First-principles data

As measured, K3Sb (cubic, Fm-3m) has a band gap of 1.4 eV (p-type photocathode). At the HSE06 level, the (110) surface of cubic K3Sb (17.4 Å thick film) (remark: doubtful: the cells may differ in a second way, such as a distortion that only some of them made, so their differences needn't come from the stated change) shows a calculated Eg (direct) of 1.111 eV. At the HSE06@PBE level, the (11-20) surface of ordered Cd0.5Hg0.5S in P3m1 (6.2 Å thick film) shows a calculated Eg (direct) of 2.548 eV. According to RPBE, the (10-10) surface of MgLiP in P-62m (11.3 Å thick film) has a calculated Eg (direct) of 0.875 eV. Experimentally, bulk Ag2GeS3 (Cmc21) has a smallest direct gap of 2.13 eV (powder, UV-vis diffuse reflectance). At the GLLB-SC level, the (010) surface of Ag2GeS3 in Cmc21 (7.0 Å thick film) shows a calculated Eg (direct) of 2.562 eV. At the r2SCANh level, La3YO6 in P3m1 shows a calculated Eg (direct) of 5.237 eV. At the HSE06@PBE level, Sb2STe2 in R3m shows a calculated Eg (direct) of 0.643 eV. According to LDA, the (11-20) surface of ordered Sc0.5Al0.5N in P3m1 (8.3 Å thick film) has a calculated Eg (direct) of 2.205 eV. At the HSE06@PBE level, an isolated sheet of Hf2ZrS3Se3 in Cm (3-layer) shows a calculated Eg (direct) of 1.606 eV. According to r2SCAN, AgCuI2 in P3m1 has a calculated Eg (direct) of 1.490 eV. At the PBEsol+D3 level, the (11-20) surface of ordered InP0.5As0.5 in R3m (10.7 Å thick film) shows a calculated Eg (direct) of 0.752 eV. In the lab, HfO2 (phase not stated) shows a smallest direct gap of 5.9 eV. At the PBEsol level, t-HfO2 shows a calculated Eg (direct) of 4.754 eV. Experimentally, BN (hexagonal layered, P63/mmc) has a smallest direct gap of 6.36 eV (film, 300 K, photocurrent excitation spectroscopy). At the MS2 level, an isolated sheet of rhombohedral BN (1-layer) shows a calculated Eg (direct) of 5.213 eV. At the PBE level, the (10-10) surface of Al5GaAs6 in P31m (6.1 Å film) shows a calculated Eg (direct) of 1.306 eV. At the HSE06@PBE level, an isolated sheet of BiGaCS in R3m (2-layer) shows a calculated Eg (direct) of 1.020 eV. At the PBE+D3(BJ) level, a sheet of Hf4TiSe10 in C2/m (1 layer) (remark: doubtful: the gap is so narrow that the bands may be crossed or inverted) shows a calculated Eg (direct) of 0.082 eV. Experiment gives bulk Bi2Te3 (R-3m) a smallest direct gap of 0.18 eV. According to PBE+D3(BJ), a sheet of Bi2Te3 in R-3m (2 layers) has a calculated Eg (direct) of 0.585 eV. At the HSEsol level, the (11-20) surface of ordered AlP0.8As0.2 in R3m (7.9 Å thick film) shows a calculated Eg (direct) of 2.216 eV. As measured, bulk KF (Fm-3m) has a band gap of 10.9 eV. At the PBE+D4 level, the (001) surface of rock-salt KF (5.3 Å thick film) shows a calculated Eg (direct) of 5.179 eV. According to PBEsol+D3(BJ), an isolated sheet of ordered In0.25Ga0.75Se in P21/m (1-layer) has a calculated Eg (direct) of 1.859 eV. According to HSE06+D3(BJ), an isolated sheet of BiSbS3 in Cm (2-layer) has a calculated Eg (direct) of 1.068 eV. According to HSEsol, the (11-20) surface of ordered Sn0.25Si0.75C in R3m (8.1 Å thick film) (remark: doubtful: the step to a band edge, which was taken from another method's bands, may not hold here) has a calculated Eg (direct) of 0.962 eV. According to HSE06@PBE, an isolated sheet of ordered AlTe0.5Se0.5 in R3m (1-layer) has a calculated Eg (direct) of 2.679 eV. Experiment gives AgGaS2 (I-42d) a band gap of 2.76 eV (chalcopyrite). According to PBE, chalcopyrite AgGaS2 in I-42d has a calculated Eg (direct) of 0.942 eV. According to HSE06, the (100) surface of ordered Hf0.5Ti0.5O2 in I-4m2 (7.8 Å thick film) has a calculated Eg (direct) of 4.954 eV. In the lab, bulk ZnO (zinc blende, F-43m) shows a band gap of 3.27 eV. At the HSE06@PBE level, the (110) surface of ZnO in F-43m (6.5 Å thick film) shows a calculated Eg (direct) of 3.020 eV. In the lab, PbO (P4/nmm) shows a smallest direct gap of 2.84 eV (300 K, optical absorption). At the rev-vdW-DF2 level, α-PbO in P4/nmm shows a calculated Eg (direct) of 2.187 eV. Experiment gives InSe (hexagonal layered) a smallest direct gap of 1.4 eV. According to HSE06@PBE, monoclinic InSe has a calculated Eg (direct) of 1.672 eV. At the optB86b-vdW level, an isolated sheet of SnSSe in P63mc (1-layer) shows a calculated Eg (direct) of 1.354 eV. At the HSE06@PBE level, the (10-10) surface of GaAl5N6 in P31m (4.7 Å thick film) shows a calculated Eg (direct) of 3.109 eV. Measurements on bulk CaTiO3 (orthorhombic perovskite, Pnma) find a smallest direct gap of 3.5 eV (Gamma-Gamma, approximate). At the HSE06 level, the (001) surface of orthorhombic CaTiO3 in Pnma (8.0 Å thick film) shows a calculated Eg (direct) of 3.832 eV. According to WC, the (001) surface of BaLa2HfO6 in P21/c (8.7 Å thick film) (remark: doubtful) has a calculated Eg (direct) of 3.528 eV. In experiments on InTe (P63/mmc), the band gap is 2.1 eV (film, 1 layer, scanning tunnelling spectroscopy). At the HSE06 level, an isolated sheet of InTe in P63/mmc (1-layer) shows a calculated Eg (direct) of 2.389 eV.